Ba2AgMg (Amm2) by PBEsol (remark: without LO-TO splitting) -> highest Γ-point phonon frequency 189 cm-1
Pt2CuGa (Cmmm) by PET-MAD-S 1.6 (machine-learned potential) (remark: without LO-TO splitting) -> highest Γ-point phonon frequency 224 cm-1
Bi2TlO4F (C2/m) by r²SCAN (remark: without LO-TO splitting) -> highest Γ-point phonon frequency 480 cm-1
Nb2RuMo (C2/m) by PET-MAD-S 1.6 (machine-learned potential) (remark: without LO-TO splitting) -> highest Γ-point phonon frequency 232 cm-1
Ti2Ru3P2 (R3m) by PET-MAD-S 1.6 (machine-learned potential) (remark: without LO-TO splitting) -> highest Γ-point phonon frequency 333 cm-1
Mg2AgAlSe4 (I-42m), +2.4% (001) biaxial strain, out-of-plane dimension fixed by PBEsol (remark: without LO-TO splitting) -> highest Γ-point phonon frequency 331 cm-1
Nb2TiSiC4 (P3m1), sheared by +3% between the [1-100] and [0001] axes by PBEsol (remark: without LO-TO splitting) -> highest Γ-point phonon frequency 705 cm-1
BaPtWO6 (P312) by HSE06 (remark: without LO-TO splitting) -> highest Γ-point phonon frequency 788 cm-1
Sc6WO12 (R-3) by r²SCAN (remark: without LO-TO splitting) -> highest Γ-point phonon frequency 840 cm-1
MgIn2O4 (Cmcm) by PBEsol (remark: without LO-TO splitting) -> highest Γ-point phonon frequency 604 cm-1
PbBr2 (Fm-3m) by revPBE0 (remark: without LO-TO splitting) -> highest Γ-point phonon frequency 108 cm-1
ordered InP0.2As0.4Sb0.4 (Imm2), sheared by +3.6% between the [100] and [001] axes by r²SCAN (remark: without LO-TO splitting) -> highest Γ-point phonon frequency 307 cm-1
YZnIn5 (P4/mmm) by PET-OMAD-S (machine-learned potential) (remark: without LO-TO splitting) -> highest Γ-point phonon frequency 170 cm-1
HfZrSnSe6 (P312), ε_biax = -1.5% in the (0001) plane by r2SCAN+D3(BJ) (remark: without LO-TO splitting) -> highest Γ-point phonon frequency 250 cm-1
La2SeF2Cl2 (R-3m), -1.2% strain applied along the [1-100] axis by PET-MAD-S 1.6+D3(BJ) (machine-learned potential) (remark: without LO-TO splitting) -> highest Γ-point phonon frequency 317 cm-1
FrKCl2 (R-3m) by PBEsol (remark: without LO-TO splitting) -> highest Γ-point phonon frequency 142 cm-1
VPdGa (P-62m) by MACE-MPA-0 (machine-learned potential) (remark: without LO-TO splitting) -> highest Γ-point phonon frequency 200 cm-1
ZnGeP2 (P-4m2), ε_biax = +3% in the (001) plane by PBEsol (remark: without LO-TO splitting) -> highest Γ-point phonon frequency 352 cm-1 [experiment: unstrained ZnGeP2 (I-42d): highest zone-centre phonon = 399 cm⁻¹ (optical phonon spectroscopy)]
AlYZn4 (P6/mmm) by PBEsol (remark: without LO-TO splitting) -> highest Γ-point phonon frequency 226 cm-1
Be2SbN3 (Cmc21) by PET-OMAD-S (machine-learned potential) (remark: without LO-TO splitting) -> highest Γ-point phonon frequency 756 cm-1
A15 Cr3Ge, -4.5% (111) biaxial strain, out-of-plane dimension fixed by CHGNet 0.3.0 (machine-learned potential) (remark: without LO-TO splitting) -> highest Γ-point phonon frequency 336 cm-1
ZnTe (F-43m), -0.5% biaxial strain in the (001) plane by r²SCAN (remark: without LO-TO splitting) -> highest Γ-point phonon frequency 178 cm-1 [experiment: unstrained ZnTe (zinc blende, F-43m): highest zone-centre phonon = 177 cm⁻¹ (single crystal, 300 K, off-resonance Raman)]
Ba4As2HBr (R-3m) by SevenNet-0 (machine-learned potential) (remark: doubtful: it relaxed to a cell whose proportions differ from the given one's by over 8%; without LO-TO splitting) -> highest Γ-point phonon frequency 631 cm-1
ordered Y2P0.5As0.5Bi (P2/m) by r²SCAN (remark: without LO-TO splitting) -> highest Γ-point phonon frequency 245 cm-1
fluorite-type NiSi2, ε_biax = -1.5% in the (110) plane by GFN1-xTB (tight binding) (remark: without LO-TO splitting) -> highest Γ-point phonon frequency 220 cm-1
NaCu2PSe4 (I-42m) by PBEsol (remark: without LO-TO splitting) -> highest Γ-point phonon frequency 377 cm-1
TiNbIn (I4mm) by PET-OMat-S (machine-learned potential) (remark: without LO-TO splitting) -> highest Γ-point phonon frequency 210 cm-1
Lu2O2S (P63/mmc) by PET-OMat-S+D3(BJ) (machine-learned potential) (remark: without LO-TO splitting) -> highest Γ-point phonon frequency 542 cm-1
MgZrIrCo (F-43m), ε_biax = -1.5% in the (110) plane by MACE-MPA-0 (machine-learned potential) (remark: without LO-TO splitting) -> highest Γ-point phonon frequency 320 cm-1
Ti2Al (P63/mmc) by HSE06 (remark: without LO-TO splitting) -> highest Γ-point phonon frequency 369 cm-1
Al5N2AsSb2 (Cm) by r²SCAN (remark: without LO-TO splitting) -> highest Γ-point phonon frequency 668 cm-1
CdSe (R-3m) by rVV10 (remark: without LO-TO splitting) -> highest Γ-point phonon frequency 189 cm-1